- calcium cobalt boride CaCo₃B₂ in P6/mmm, La on the Ca site, 1 out of 6: PBEsol substitution energy E_sub -0.2 eV
- SiGe in C2/m: PBEsol minimum pair distance r_min (H atoms omitted) 2.347 Å
- AgInP2Se6 in P-31c, sheet, 1 layer: rVV10 formation enthalpy -0.1 eV atom⁻¹
- calcium platinum palladium phosphide Ca₂Pt₂Pd₂P₃ in I4̄m2, (100) surface plane, film 4.1 angstroms in thickness: PBEsol surface energy per unit area 1.3 J/m2
- calcium rhodium nickel silicide CaRhNiSi₂ in I4̄m2, (100) surface plane, film 7.9 angstroms in thickness: r2SCAN density of electronic states g(E) within roughly 0.2 eV on either side of the Fermi level 0.642 states/eV per atom
- Sr-Tl compound SrTl₃ in Pm3̄m, (111) surface plane, film 11.3 angstroms in thickness: PET-MAD-S 1.6 (machine-learned potential) surface energy per unit area 0.5 J/m2
- CaZrO3 in Cmcm, (010) surface, 10.3 Å film: HSE06 calculated minimum direct band gap 2.786 eV
- magnesium lead bromide MgPbBr₄ in P2/m: HSE06+D3(BJ) calculated width of the largest electronic gap close to E_F 3.773 eV, calculated E_LUMO − E_HOMO 3.773 eV
- Sr-Au-Ag compound SrAu₂Ag₂ in I4/mmm: HSE06 calculated band-gap energy 0.0 eV
- La-Pd-Cu compound La₂PdCu₃ in Fmmm, neutral La-site vacancy (next to 8 Cu and 4 Pd), pure-element reservoirs, 36-atom supercell: r2SCAN defect formation enthalpy ΔH_f 3.8 eV
- AlYCO in R3̄m, N on the C site, 1 out of 8: MACE-MPA-0 (machine-learned potential) substitution energy E_sub -2.2 eV
- thallium copper zirconium sulfide Tl₂Cu₂ZrS₄ in C2/m: HSE06 atomic volume 21 Å^3/atom
- RhSn2 in I4/mcm, As substituting for Sn, 1 in 16: r2SCAN substitution energy E_sub 0.5 eV
- Zr3TaSe8 in R-3m: r2SCAN+D3(BJ) atomic volume 25 Å^3/atom
- niobium platinum boride NbPtB in Cmcm, neutral O interstitial defect, 30-atom supercell: r2SCAN density of electronic states g(E) within roughly 0.4 eV on either side of the Fermi level 0.354 states/eV per atom
- Ga₃In₃As₄Sb₂ in Pmm2, P on the Sb site (next to 4 In), 1 out of 4: HSE06 calculated width of the largest electronic gap close to E_F 0.454 eV, calculated E_LUMO − E_HOMO 0.454 eV
- AlGa₄As₄Sb(112̄0) in R3m, film 8.1 angstroms in thickness: PBEsol VBM depth below vacuum 4.9 eV
- zirconium germanide Zr₃Ge in P1, neutral antisite Zr on the Ge sublattice, 32-atom supercell: HSE06 density of electronic states g(E) within roughly 0.4 eV on either side of the Fermi level 0.721 states/eV per atom
- Cr-Pt-Ni compound CrPt₂Ni in P4/mmm: PBEsol compression modulus 245 GPa
- Fe2Pt2PdNi in Cm: PBEsol (remark: without LO-TO splitting) maximum zone-center phonon frequency (no LO-TO splitting) 247 1/cm
- strontium gold tin selenide SrAu₂SnSe₄ in I222, (010) surface plane, film 15.8 angstroms in thickness: PBEsol surface energy per unit area 0.3 J/m2
- Ca-Pt-Pd-Ga compound CaPtPdGa₂ in P4/nmm, (100) surface plane, film 6.1 angstroms in thickness: r2SCAN+SOC calculated band-gap energy 0.0 eV
- β-mercury sulfide in F4̄3m, Re on the Hg site, 1 out of 16: HSE06 calculated width of the largest electronic gap close to E_F 0.671 eV, calculated E_LUMO − E_HOMO 0.000 eV [expt.: HgS (F-43m): optical gap 0.54 eV (film, absorption edge from transmission and reflection)]
- lanthanum gallium chloride La₃Ga₄Cl in I4/mcm, F on the Cl site, 1 out of 4: r2SCAN+rVV10 substitution energy E_sub -1.4 eV
- Hf₄C₃Ge in P6₃/mmc: WC density of electronic states g(E) within roughly 0.4 eV on either side of the Fermi level 0.210 states/eV per atom
- hexagonal ditungsten trinitride, two-dimensional crystal, layer count 3: r2SCAN+D3(BJ) cleaving energy 0.6 J/m2
- wurtzite CdTe in P63mc, Ir substituting for Cd, 1 in 18: r2SCAN+D3(BJ)-ATM net spin magnetic moment per cell 3 μ_B, maximum atom-resolved spin moment 1.508 μ_B
- W₂VCN₂(112̄0) in P6̄m2, film 8.5 angstroms in thickness: r2SCAN+SOC density of electronic states g(E) within roughly 0.2 eV on either side of the Fermi level 0.432 states/eV per atom
- MgAuZn2 in I-4m2, (100) surface, 12.2 Å film: AM05 density of electronic states g(E) within roughly 0.2 eV on either side of the Fermi level 0.263 states/eV per atom
- Mg-Ti-Pt-Pd compound MgTiPtPd in F4̄3m, neutral antisite Pt on the Mg sublattice, 32-atom supercell: r2SCAN density of electronic states g(E) within roughly 0.4 eV on either side of the Fermi level 0.708 states/eV per atom
- Mg-La-Zn compound MgLaZn in P6̄2m: MACE-MPA-0 (machine-learned potential) lowest zone-centre optic mode frequency (negative when imaginary) 61.05 1/cm
- magnesium vanadium oxide MgV₂O₄ in I4₁/amd, Mn on the vanadium site, 1 out of 8: PBEsol+DMFT (remark: not the ground state) maximum dynamically screened moment of a d shell in the paramagnetic state 4.660 μ_B, highest instantaneous on-site magnetic moment of the d electrons 4.699 μ_B